Computed values

[HSE06 hybrid DFT] ilmenite TiFeO3 [R-3]: maximum local spin moment = 3.594 Bohr magnetons; vs measured: ordered moment 4 μB (ilmenite, for Fe)
[HSE06 hybrid DFT] In2GaAlAs3P [Cm], +2% biaxial strain in the (001) plane (remark: without LO-TO splitting): highest phonon wavenumber at q = 0 (without LO–TO splitting) = 344 cm^-1
[GGA-PBEsol] orthorhombic Nb4V2Cu3Au intermetallic [Amm2, no. 38] (remark: doubtful: it relaxed to a cell whose proportions differ from the given one's by over 8%): average volume per atom = 14.9 A^3/atom
[SCAN0] tetragonal Au2InGaS4 (gold indium gallium sulfide) [I-4, no. 82]: calculated min. direct gap = 1.414 eV
[PET-OMat-S (machine-learned potential)] hexagonal MgAl2B6 (magnesium aluminum boride) [P6/mmm, no. 191]: wavenumber of the lowest-lying optical phonon at the Brillouin zone centre (negative if imaginary) = 217.6 cm^-1
[HSE06 hybrid DFT] orthorhombic Ba4ZnCd intermetallic [Cmmm, no. 65]: incompressibility = 14 GPa
[GGA-PBEsol] orthorhombic RbKNa2SeS [Imm2, no. 44]: average volume per atom = 27.9 A^3/atom
[r²SCAN+rVV10] tetragonal Ir2CuZn intermetallic [P4mm, no. 99], uniaxially strained by +0.75% along [100]: density of states within about 0.2 eV of the Fermi energy = 0.709 states/eV per atom, mean magnitude of the group velocity on the Fermi surface = 3.728 10⁵ m/s, energy difference ΔE with respect to the unstrained lattice = 0.685 meV/atom, longitudinal stress in uniaxial tension (+) or compression (−) = 2.005 GPa
[r2SCAN meta-GGA] C11b Ti2Pd, +1.5% equibiaxial strain in (110): density of states within about 0.2 eV of the Fermi energy = 0.609 states/eV per atom, mean magnitude of the group velocity on the Fermi surface = 4.331 10⁵ m/s, energy difference ΔE with respect to the unstrained lattice = 4.980 meV/atom, mean in-plane normal stress in the tension-positive convention = 3.247 GPa
[HSE06 hybrid DFT] Mn3Pb [P4mm], on the lattice of Mn3Sn: calculated energy band gap = 0.00 eV
[PET-OMat-S (machine-learned potential)] Ti2HfGa5 [I4mm] (remark: doubtful: the cell is unstable against strain in DFT): G_H = 11.57 GPa, Young's modulus (Voigt–Reuss–Hill average) = 33.47 GPa, elastic stiffness constant C11 = 110.8 GPa, elastic stiffness constant C12 = 108.0 GPa, elastic stiffness constant C13 = 91.46 GPa, elastic stiffness constant C33 = 128.8 GPa
[DFT-LDA] berndtite (SnS2) [P-3m1, no. 164], [0001]–[11-20] shear strain: +2.25% (remark: doubtful: it relaxed to a cell whose proportions differ from the given one's by over 8%): wavenumber of the lowest-lying optical phonon at the Brillouin zone centre (negative if imaginary) = 204.2 cm^-1
[r2SCAN meta-GGA] cubic Ti3Zn intermetallic [Pm-3n, no. 223]: electron-phonon resistivity at 300 K = 56.8 uOhm cm
[r2SCAN meta-GGA] AgLaSn [P4/nmm]: heat of formation = -0.68 eV/atom
[HSE03] orthorhombic GeHfO4 [C2221, no. 20]: calculated energy band gap = 5.92 eV
[r2SCAN meta-GGA] tetragonal LaMgAsO [P4/nmm, no. 129]: calculated min. direct gap = 1.752 eV
[GGA-PBEsol] tetragonal ScMnAsO [P4/nmm, no. 129], -0.5% equibiaxial strain in (001) (remark: without LO-TO splitting): highest phonon wavenumber at q = 0 (without LO–TO splitting) = 564 cm^-1
[HSE06 hybrid DFT] orthorhombic Pt5Al3 intermetallic [Cmmm, no. 65]: heat of formation = -1.09 eV/atom; vs measured: Pt5Al3 (Pbam): formation enthalpy -704 kJ/mol (quoted from the de Boer and Pretorius compilations)
[MACE-MPA-0 (machine-learned potential)] Sr2MgZnN [P4/mmm]: incompressibility = 39 GPa
[PET-OMat-S (machine-learned potential)] monoclinic Pb2Si3C3 [Pm, no. 6]: wavenumber of the lowest-lying optical phonon at the Brillouin zone centre (negative if imaginary) = 12.57 cm^-1
[r2SCAN meta-GGA] Ca3CoC4 [C2/m]: average volume per atom = 15.3 A^3/atom
[r2SCAN meta-GGA] triclinic Zr3WO8 (zirconium tungsten oxide) [P1, no. 1]: average distance between W and its 7 nearest neighbours = 2.084 Å
[vdW-DF3-opt1] orthorhombic Hf3Ga5 intermetallic [Pmmm, no. 47]: average volume per atom = 17.2 A^3/atom
[r²SCAN+rVV10] orthorhombic CuSiSO2 [Pmc21, no. 26], at a pressure of 4 GPa: density of states within about 0.2 eV of the Fermi energy = 0.290 states/eV per atom, spin polarization around the Fermi energy = -71.24 %, maximum local spin moment = 0.270 Bohr magnetons
[GGA-PBEsol] cubic LiKHgTe (lithium potassium mercury telluride) [F-43m, no. 216]: effective mass of electrons = 0.31 m0
[r²SCAN+D4] monoclinic Ca6Se4S [C2, no. 5] (remark: doubtful): harmonic mean of the directional hole effective masses = 2.179 m0
[r2SCAN meta-GGA] BeZn4S4Te [R3m]: harmonic mean of the directional hole effective masses = 0.319 m0
[HSE06 hybrid DFT] RbAg2AuS2 [C2/m], +0.8% biaxial strain in the (010) plane: calculated energy band gap = 2.57 eV
[rVV10] orthorhombic LaBrI2 [Cmcm, no. 63], -3% equibiaxial strain in (010): wavenumber of the lowest-lying optical phonon at the Brillouin zone centre (negative if imaginary) = 49.51 cm^-1
[GGA-PBEsol] cubic AlNbO4 (aluminum niobium oxide) [F-43m, no. 216]: wavenumber of the lowest-lying optical phonon at the Brillouin zone centre (negative if imaginary) = 49.31 cm^-1
[HSE06 hybrid DFT] orthorhombic La2RuCuZn4 intermetallic [Amm2, no. 38]: density of states within about 0.2 eV of the Fermi energy = 0.412 states/eV per atom
[PET-OMat-S (machine-learned potential)] tetragonal WNi2Al3 intermetallic [P4/mmm, no. 123]: heat of formation = -0.40 eV/atom